* rhombohedral ordered GeTe0.25Se0.75 [R3m]: r2SCAN+rVV10 shear modulus 24 GPa, Young's modulus 58 GPa
* Ta3Ru2 [Cmmm], no spin: DFT (r2SCAN) energy of formation -0.3 eV/atom
* rhombohedral Y4As3 [R-3m]: optB86b-vdW net moment 0.0 μB/atom
* tetragonal Ti4VN5 [I4/m]: DFT (r2SCAN) largest atomic moment 1.43 μB, magnetisation 0.00 T, size of the spin polarisation at Fermi level 0.00 %, lead of parallel spins over the best other order -70 meV per magnetic atom
* cubic tantalum(II) oxide [Pm-3m]: DFT (r2SCAN) shear modulus 180 GPa, Young's modulus 446 GPa
* orthorhombic Na4Ca4Mn8Sn3Sb5 [Pmm2]: DFT (r2SCAN) shear modulus 26 GPa, Young's modulus 65 GPa
* zinc blende scandium mononitride: hybrid DFT (HSE06) calculated band gap 3.6 eV; vs expt.: ScN (rock salt, Fm-3m): band gap 1.2 eV (ARPES)
* triclinic Au3BS3 [P-1]: r2SCAN+rVV10 volume 23 Å³/atom
* tetragonal PrTa2Si2C [P4/mmm]: DFT (r2SCAN) volume 17 Å³/atom
* tetragonal Sr2NbO4 (110) surface [I4/mmm]: r2SCAN+rVV10 surface energy 1.2 J/m2
* monoclinic aluminium titanate [Cm]: hybrid DFT (HSE06) volume 10 Å³/atom
* HfTi3Nb2Mo2 [R3m], (0001) surface: DFT (r2SCAN) surface energy 2.4 J/m2
* orthorhombic BaThTe3 [Pnma], temperature: 900, bands: hse06, carriers: holes, doping: 19: AMSET without the carriers' screening of phonons (r2SCAN's bands fitted to HSE06's, with spin-orbit coupling) Seebeck coefficient with 10¹⁹ holes per cm³ at 900 K by AMSET 429 μV/K, peak power factor with holes at 900 K by AMSET 2.2 μW/(cm K²), peak power factor with holes at 900 K by AMSET along the best axis 3.7 μW/(cm K²), ratio of the best axis's peak power factor with holes at 900 K by AMSET to the worst axis's at that doping 9.6, peak figure of merit with holes at 900 K for an assumed lattice 0.18
* GaRh3O6 [R3]: DFT (r2SCAN) density 7.59 g/cm³, energy above competing phases 33 meV/atom, cohesive energy 4.79 eV/atom
* cubic Zn3BeS4 [P-43m]: G0W0 from r2SCAN (with r2SCAN's spin-orbit coupling added) calculated least direct gap by G0W0 with spin-orbit coupling 4.41 eV, calculated excess of the least direct gap over the band gap by G0W0 with spin-orbit coupling 0.00 eV
* monoclinic CdIn2GeN4 [Pc]: Boltzmann equation in r2SCAN share of the lattice thermal conductivity that is tunnelling between modes at 300 K by the Boltzmann equation in r2SCAN 0.37 %, ratio of the best direction's lattice thermal conductivity to the worst's at 300 K by the Boltzmann equation in r2SCAN 1.23, lattice thermal conductivity in its worst direction at 300 K by the Boltzmann equation in r2SCAN 26.57 W/(m K), mean width of the phonons, as a share of their frequency, at 300 K by the Boltzmann equation in r2SCAN 0.45 %, mean lattice thermal conductivity in r2SCAN at 300 K 29.1 W/(m K)